cubic strontium tin selenide SrSnSe2 (Fd-3m) by DFT-PBE => calculated band gap 1.48 eV
HfSTe, sheet, +1.5% biaxial strain in its plane by HSE06@PBE => calculated band gap 0.84 eV
SnSi5C6 (P3m1) by GFN1-xTB (tight binding) => calculated band gap 1.84 eV
tetragonal sodium silver selenide NaAgSe (P4/nmm), +0.75% biaxial strain in the (001) plane by hybrid DFT (HSE06) => calculated band gap 1.06 eV
TaVSe5 (I4mm), at 3 GPa by TPSS => calculated band gap 0.00 eV
tetragonal cadmium tin oxide CdSnO2 (P4mm), on the lattice of ZnSnO2 by PBE0@PBE => calculated band gap 1.70 eV
InSbSe2Te (R3m) by PBE+D3(BJ) (remark: doubtful: the gap is so narrow that the bands may be crossed or inverted) => calculated band gap 0.13 eV
cubic perovskite LAO by PBE+D3 => calculated band gap 3.47 eV; vs measured: LaAlO3 (perovskite, R-3c): band gap 5.6 eV
rhombohedral yttrium indium gallium oxide YIn2GaO6 (R3) by r²SCANh => calculated band gap 3.37 eV
Zn6SSe4Te (P3m1) by hybrid DFT (HSE06) => calculated band gap 1.41 eV
tetragonal ordered In0.5Ga0.5N (P-4m2), +0.5% biaxial strain in the (001) plane by HSE06@PBE => calculated band gap 1.34 eV; vs measured: In0.5Ga0.5N (alloy, wurtzite, P63mc): band gap 1.75 eV (film, 295 K, optical absorption)
tetragonal LaCuOS (lanthanum copper oxysulfide) (P4/nmm) by hybrid DFT (HSE06) => calculated band gap 2.93 eV; vs measured: band gap 3.1 eV (ZrCuSiAs type)
trigonal cobalt nickel silicide Co2NiSi6 (P-3m1), +1.8% shear strain between [1-100] and [11-20] by optB88-vdW => calculated band gap 0.00 eV
Ge6STe5 (P1), +1% biaxial strain in the (001) plane by PW91 => calculated band gap 0.41 eV
orthorhombic platinum nickel germanide PtNiGe2 (Pmc21), +2.4% biaxial strain in the (001) plane, other dimensions held by DFT-PBE => calculated band gap 0.00 eV
monoclinic Zn3In2Si3N8 (Pm), -1% uniaxial strain along [100] by DFT-PBEsol => calculated band gap 0.68 eV